## HgBa2CoO4 [P4/mmm]
PBEsol results
mean density of states in a window of roughly ±0.2 eV centred on EF: 0.358 states/eV per atom
spin polarization near the Fermi level: -49.91 %
max. atomic spin moment ms: 1.627 μ_B

## SnSeTe [P3m1], on the lattice of ZrSeTe
PBE+D3(BJ) results
calculated band gap: 0.00 eV

## InS [R3m], on the lattice of InSe
PBE+D3(BJ) results
C33: 6.10 GPa
C44: 5.66 GPa

## Na2ZnSiO4 [Pc], +2.4% biaxial strain in the (001) plane
r2SCAN results
strain-induced change in total energy: 3.296 meV/atom
average of the two in-plane principal stresses (tension taken as positive): 1.952 GPa

## In3Ga2As5 [I-4m2], -1.5% biaxial strain in the (100) plane
GFN1-xTB (tight binding) results
cell volume per atom: 25.3 Å³/atom

## TiO2 [P3_221], +0.8% biaxial strain in the (0001) plane
PW91 results
cell volume per atom: 20.1 Å³/atom
experiment: unstrained TiO2 (P42/mnm): volume = 10.41 Å³/atom (diffraction)

## Sn2ScTaO6 [Fm-3m]
SevenNet-l3i5 (machine-learned potential) results
cell volume per atom: 13.6 Å³/atom

## Li2VNbO6 [R-3]
PBEsol results
cell volume per atom: 9.8 Å³/atom

## Mn2NiAuSb2 [R3m], +1% biaxial strain in the (0001) plane, other dimensions held
PBE results
mean distance to the closest neighbouring atom: 2.608 Å
shortest Au nearest-neighbour distance: 2.737 Å
longest Au–neighbour distance in the first coordination sphere: 2.851 Å

## NaMg4LaP4 [P2/m]
PBEsol+D3(BJ) results
electron band mass: 0.42 m0

## SiO2 [P1]
PBEsol results
cell volume per atom: 17.4 Å³/atom
experiment: volume = 14.74 Å³/atom (diffraction)

## Ag2PdP2O7 [C2/c], +1% biaxial strain in the (010) plane
PBE results
strain-induced change in total energy: 0.570 meV/atom
average of the two in-plane principal stresses (tension taken as positive): 0.764 GPa

## HfNbTi2Si4 [Pmmm], at 6 GPa
r2SCAN results
mean density of states in a window of roughly ±0.2 eV centred on EF: 0.494 states/eV per atom

## Ru2PS2Br [P2_1], +1.5% biaxial strain in the (001) plane
PBEsol results
remark: doubtful: the average over energy may be far from the value at the Fermi level itself, and can even change the other way
mean density of states in a window of roughly ±0.4 eV centred on EF: 0.224 states/eV per atom

## Sr2N [R-3m]
TPSS results
remark: doubtful: it includes the strain energy of another functional's geometry
ΔHf: -0.59 eV/atom

## GaS [P6_3mc]
PBE+D3 results
calculated band gap: 1.54 eV
experiment: GaS (beta polytype, hexagonal, P63/mmc): band gap = 2.53 eV (300 K, photomodulated reflectance)

## Ni8GeSi7 [Pm]
PBEsol results
remark: doubtful: it includes the strain energy of another functional's geometry
ΔHf: -0.55 eV/atom

## RbLaAu4O8 [I-4], -3.6% biaxial strain in the (001) plane, other dimensions held
PBEsol results
strain-induced change in total energy: 27.75 meV/atom
average of the two in-plane principal stresses (tension taken as positive): -8.859 GPa

## WNb3 [P2/m]
PBEsol results
mean density of states in a window of roughly ±0.2 eV centred on EF: 1.050 states/eV per atom
avg. Fermi velocity vF: 4.829 10⁵ m/s
GH: 44.79 GPa
Hill Young's modulus EH: 125.6 GPa
Poisson's ratio from the Hill-averaged bulk and shear moduli: 0.403
speed of sound (longitudinal, polycrystalline): 4.915 km/s

## L11 PtCu [R-3m], at 9 GPa
MEAM (force field) results
cell volume per atom: 13.2 Å³/atom

## ordered Ge0.25Si0.75O2 [Cmmm], +3% biaxial strain in the (010) plane
PBE results
lowest optical phonon frequency at Γ (imaginary shown as negative): 220.3 cm⁻¹

## LaSO [Cmce], -0.75% biaxial strain in the (001) plane
HSE06@PBE results
calculated minimum direct energy gap: 3.159 eV

## Pb2ZrSnO6 [I4mm]
PBEsol results
ρ: 8.512 g/cm^3
mean distance to the closest neighbouring atom: 2.140 Å
a-axis lattice constant: 5.818 Å
lattice parameter c: 8.303 Å
⟨d⟩ from the Sn site to its 6 NNs: 2.061 Å

## ordered GeS0.5Se0.25Te0.25 [Pm], Pm order with 44% unlike pairs
LDA results
remark: doubtful: it includes the strain energy of another functional's geometry
total energy minus that of the Pm configuration in which 22% of pairs are unlike: -0.551 meV/atom

## FeCo2NiB4 [Pm]
PBEsol results
remark: doubtful: the average over energy may be far from the value at the Fermi level itself, and can even change the other way
mean density of states in a window of roughly ±0.2 eV centred on EF: 0.219 states/eV per atom

## Ga6AlAs7 [R3m]
PBEsol results
a-axis lattice constant: 4.007 Å
lattice parameter c: 68.64 Å
ρ: 5.063 g/cm^3
mean distance to the closest neighbouring atom: 2.452 Å
shortest Al nearest-neighbour distance: 2.452 Å
longest Al–neighbour distance in the first coordination sphere: 2.460 Å

## NbGe2 [I4/mmm]
MS2 results
mean density of states in a window of roughly ±0.2 eV centred on EF: 0.297 states/eV per atom
avg. Fermi velocity vF: 7.117 10⁵ m/s

## Ni5AuSn2 [Amm2]
PBE results
remark: doubtful: it includes the strain energy of another functional's geometry
ΔHf: 0.01 eV/atom

## Cd3Mg3SSe5 [P3m1]
SevenNet-l3i5+D3(BJ) (machine-learned potential) results
C44: 12.62 GPa
Poisson's ratio from the Hill-averaged bulk and shear moduli: 0.370
speed of sound (longitudinal, polycrystalline): 4.005 km/s
shear sound speed (polycrystalline): 1.820 km/s
θD from elastic constants: 204.1 K

## ordered CoW0.5Mo0.5O4 [P2], -3.6% uniaxial strain along [100]
PBE results
max. atomic spin moment ms: 2.539 μ_B
strain-induced change in total energy: 6.974 meV/atom
uniaxial stress (+ tensile, − compressive): -5.364 GPa

## Mg2AsBr [R3m]
PBE results
cell volume per atom: 29.9 Å³/atom

## β-Si3N4, started as P63/m
PBEsol results
calculated minimum direct energy gap: 4.394 eV
experiment: Si3N4 (Fd-3m): band gap = 5.05 eV